Simulation summary

When SrMg5 [#191] is calculated with PET-OMat-S (machine-learned potential), the G_VRH is 17.95 GPa, the Young's modulus (Voigt–Reuss–Hill average) is 44.71 GPa, the stiffness matrix element C11 is 52.45 GPa, the stiffness matrix element C12 is 20.11 GPa, the stiffness matrix element C13 is 15.16 GPa and the stiffness matrix element C33 is 57.51 GPa.
We ran hybrid DFT (HSE06) on the (110) cesium sodium iron chloride double perovskite surface (7.3 Å film) and found that its computed electronic band gap is 3.26 eV. Experiment gives bulk Cs2NaFeCl6 (Fm-3m) a band gap of 2.07 eV.
We ran AM05 on a neutral Ba interstitial in BaCoSi [P4/nmm] (24-atom cell) and found that its electronic DOS in a window of about ±0.4 eV centered on the Fermi energy is 0.760 states/eV per atom and its maximum atom-resolved spin moment is 0.000 μB.
When Hf3ZrO [#221] is calculated with HSE12s, the computed electronic band gap is 0.00 eV.
We ran DFT (r2SCAN) on Ni2Co4PdPt [Pm] and found that its electronic DOS in a window of about ±0.4 eV centered on the Fermi energy is 0.839 states/eV per atom, its spin polarization around the Fermi energy is -67.34 % and its maximum atom-resolved spin moment is 1.947 μB.
We ran hybrid DFT (HSE06) on a 2D slab of PbGe2Br6 [#12] (1 layer) and found that its valence band maximum below the vacuum level is 7.16 eV.
We ran EV93 on the (11-20) Pt2Zn4AlSi surface [#187] (4.2 Å film) and found that its computed electronic band gap is 0.00 eV.
When the point defect V_Ga^× (site 3 of 6) in Ga6AlN7 [#8] (28-atom cell) is calculated with WC, the computed width of the largest electronic gap close to EF is 1.055 eV and the computed E_LUMO − E_HOMO is 0.132 eV.
When MgAgSn [F-43m] is calculated with DFT (LDA), the electronic DOS in a window of about ±0.4 eV centered on the Fermi energy is 0.342 states/eV per atom.
When the (0001) manganese surface [#194] (9.9 Å film) is calculated with DFT (r2SCAN), the electronic DOS in a window of about ±0.2 eV centered on the Fermi energy is 0.968 states/eV per atom.
When the (101) La3Ti2N6 surface [#139] (7.7 Å film) is calculated with DFT (LDA), the computed electronic band gap is 0.00 eV.
We ran hybrid DFT (HSE06) on the (100) CaNiPN surface [#129] (10.9 Å film) and found that its vacuum work function is 3.22 eV.